Calculated properties

crystal  space group  system  functional  remark  result  measured
trigonal Ga₃P₂Sb  P3m1, no. 156  -  SevenNet-0 (machine-learned potential)  -  compression modulus 58 GPa  -
3C-Ag  -  -  EAM (force field)  -  mean atomic volume 17 Å³ per atom  volume 17.06 Å³/atom (diffraction)
orthorhombic InAlPSb  Pmm2, no. 25  [100] axis strained uniaxially by +2.25%  DFT-PBEsol  -  distance from aluminum to the furthest atom in its first coordination sphere 2.635 Å; mean strain normal to the load axis -0.626 %  -
tetragonal Ba₂ZrSnO₆  P4/mmm, no. 123  -  DFT-PBE  -  unit-cell parameter a 4.213 Å; cell length c 8.356 Å; density 6.500 g cm⁻³; average nearest-neighbor distance 2.264 Å; shortest bond length from Sn to its first coordination sphere 2.071 Å; distance from tin to the furthest atom in its first coordination sphere 2.107 Å  -
FeCoB2  Pmn21  -  DFT-PBEsol  -  mean atomic volume 8 Å³ per atom  -
monoclinic InScO₃  C2/m, no. 12  +3% equibiaxial strain in (010), other strain components zero  DFT-PBE  doubtful  ΔE vs. the undeformed cell 21.80 meV atom⁻¹  -
HfZrSeS₃O₂  -  2D slab, under an in-plane biaxial strain of +2%  DFT-PBEsol  -  harmonic mean of the directional hole effective masses 0.399 mₑ; ΔE vs. the undeformed cell 7.002 meV atom⁻¹; mean in-plane stress (σxx + σyy)/2 (negative in compression) 2.486 N/m  -
monoclinic YLuTa₂O₈  C2, no. 5  [010] axis strained uniaxially by +2%  MACE-MPA-0 (machine-learned potential)  -  ΔE vs. the undeformed cell 2.826 meV atom⁻¹; uniaxial stress (+ tensile, − compressive) 3.613 GPa  -